Benchmark for Rb2KScF6 (P21/c)

Volume. Calculations give 18.22 Å³/atom with DFT-r2SCAN and 18.72 Å³/atom with DFT-HSE06. In the lab it is 18.17 Å³/atom (150 K, diffraction) and 18.16 Å³/atom (150 K, diffraction).